Task: estimate the r²SCAN result for Mn2Rh in I4/mmm.
Answer: shear modulus of elasticity 72 GPa and Young's modulus 184 GPa

Task: estimate the r2SCAN+rVV10 result for Pb4Sn11WTe16 in I4/mmm.
Answer: ρ 7.10 g/cc, decomposition energy (negative if stable) 103 meV/atom, atomization energy per atom 3.31 eV atom⁻¹ and electronic density of states at the Fermi level N(E_F) 0.19 per eV per atom

Q: What does r²SCAN give for MnNi2 in P4/mmm?
A: The net spin moment is 0.97 Bohr magnetons per atom.

Q: What does HSE06+D3 give for Cu2TeSe3 in Cc?
A: The computed direct gap E_g^dir is 1.61 eV, the computed band gap including spin-orbit coupling is 1.10 eV, the ρ is 6.27 g/cc and the decomposition energy (negative if stable) is 9 meV/atom.

As measured, Ho6FeSb2 (P-62m) has a volume of 26.04 Å³/atom (diffraction).
Q: What does r²SCAN give for Ho6FeSb2 in P-62m?
A: The atomic volume is 26.6 Å³ per atom.

Q: What does r2SCAN with the RPA's correction give for neutral V(Mg) in antifluorite Mg2Ge in Fm-3m?
A: The RPA-corrected E_f(V_Mg) is 1.91 eV.

Task: estimate the r²SCAN result for Nb6V7 in R-3m.
Answer: mean energy for a set of vacant lattice sites 2.79 eV

Task: estimate the r2SCAN+rVV10 result for rosiaite-type SrSb2O6.
Answer: ρ 5.49 g/cc, decomposition energy (negative if stable) -86 meV/atom and atomization energy per atom 4.87 eV atom⁻¹

Q: What does r²SCAN give for the dilute limit of Cd doping in Y2Ge5 in Pmmn?
A: The Cd solution enthalpy is 0.46 eV, the enthalpy of dissolution per Cd atom at saturation is 0.46 eV and the relaxation volume of the Cd solute is 6.4 Å³.

Task: estimate the r²SCAN result for La5RhGa2 in Pbam.
Answer: E_f -0.59 eV atom⁻¹

Q: What does r²SCAN give for the (001) surface of Ni3RhGe2 in Pmc21 (no spin)?
A: The surface energy is 1.79 J/m2.

Task: estimate the r2SCAN+rVV10 result for the (100) surface plane of KTl(CN)4 in I41/a.
Answer: surface energy 0.17 J/m2